DFT results

TaRuNiCu (I-4m2)
functional: r²SCAN
calculated density: 12.57 g/cm^3
avg. NN distance rNN: 2.629 Å
unit cell dimension a: 3.879 Å
length of lattice vector c: 7.096 Å
Ru-site bond length averaged over the 12 nearest neighbours: 2.667 Å

CdZn3W4O16 (P2)
functional: HISS
theoretical E_gap: 5.14 eV

BaLi2HfSe3S (Cm)
functional: GGA-PBEsol
K0: 35 GPa

ScMo5 (C2/m)
functional: r²SCAN
remark: without LO-TO splitting
highest-frequency Γ mode without LO–TO splitting: 293 cm⁻¹

Eu2Mg4AgAu (Amm2)
functional: r²SCAN
magnetization M: 1.82 μB/atom

MnZnSi (P4/nmm)
functional: r²SCAN
remark: not the ground state; without LO-TO splitting
highest-frequency Γ mode without LO–TO splitting: 353 cm⁻¹

SrHfCuAs2 (I-4m2)
functional: r2SCAN+rVV10
density of electronic states g(E) within roughly 0.2 eV on either side of the Fermi level: 0.609 states/eV per atom

Ba2MgCl6 (P-62m)
functional: PET-OMat-S (machine-learned potential)
c11: 52.33 GPa
c12: 28.38 GPa
c13: 24.54 GPa
c33: 62.37 GPa
c44: -69.76 GPa

HfSn3O8 (P-4m2), -1.5% uniaxial deformation along [001]
functional: r²SCAN
unit cell dimension a: 3.998 Å
length of lattice vector c: 10.26 Å
calculated density: 6.712 g/cm^3
avg. NN distance rNN: 2.055 Å
min. Hf–1NN distance: 2.066 Å
longest Hf bond length in the first coordination shell: 2.124 Å

Ti4InGeC2 (P-6m2)
functional: r²SCAN
density of electronic states g(E) within roughly 0.2 eV on either side of the Fermi level: 0.395 states/eV per atom

Mg3NiO4 (Pm-3m), -3% uniaxial deformation along [110]
functional: HSE
highest zone-center phonon frequency of the computed cell: 605.5 cm⁻¹
highest spin moment of any atom: 1.678 Bohr magnetons
elastic strain energy: 8.725 meV per atom
stress along the uniaxial loading direction (positive for tension): -10.35 GPa

HfIn (P21/m), keeping the NbIn lattice
functional: r²SCAN
density of electronic states g(E) within roughly 0.2 eV on either side of the Fermi level: 0.755 states/eV per atom
Fermi velocity averaged over the Fermi surface: 3.522 10⁵ m/s
direction-averaged Drude plasma frequency: 3.985 eV
orientationally averaged ρλ figure of merit: 12.77 10⁻¹⁶ Ω m²

ZnCu3O4 (Pmm2)
functional: HSE
remark: doubtful: it includes the strain energy of another functional's geometry
E_form: -0.80 eV/atom

Ga2PSb (Cm)
functional: HISS
atomic volume: 23.8 Å³ per atom

Hg2Sn2Bi3As (C2)
functional: r²SCAN
density of electronic states g(E) within roughly 0.4 eV on either side of the Fermi level: 0.145 states/eV per atom

Li2ZrF6 (P-31m)
functional: r²SCAN
calculated density: 3.692 g/cm^3
avg. NN distance rNN: 2.007 Å
unit cell dimension a: 4.951 Å
length of lattice vector c: 4.641 Å
Zr-site bond length averaged over the 6 nearest neighbours: 2.024 Å
lab value: a = 4.973, c = 4.658 Å (diffraction)